When cesium barium uranium oxide (Cs<sub>4</sub>BaU<sub>3</sub>O<sub>12</sub>) (Im-3) is calculated with HSE, the computed VBM–CBM gap is 3.92 eV. We ran HSE on rubidium gold arsenide (RbAuAs<sub>2</sub>) (C2/m) and found that its computed VBM–CBM gap is 0.08 eV. We ran HSE on CaCO2(SO4) (C2) and found that its computed VBM–CBM gap is 6.55 eV. We ran HSE on ThNF (P4/nmm) and found that its computed VBM–CBM gap is 3.72 eV. As measured, ThNF (R-3m) has a band gap of 3.0 eV (approximate experimental value). We ran r²SCAN on hafnium osmium phosphide (Hf<sub>4</sub>Os<sub>5</sub>P<sub>3</sub>) (Amm2) and found that its computed VBM–CBM gap is 0.00 eV. We ran HSE on BaMn2Sb2 (I4/mmm) and found that its computed VBM–CBM gap is 0.84 eV. As measured, it has a band gap of 0.41 eV (tetragonal ThCr2Si2-type, four-probe electrical resistivity). We ran DD-r2SCANH with spin-orbit coupling on HeCs2SiF6 (Fm-3m) and found that its computed VBM–CBM gap is 13.94 eV. We ran HSE on lutetium bismuth tungsten oxide (LuBiWO<sub>6</sub>) (C2/m) and found that its computed VBM–CBM gap is 3.48 eV.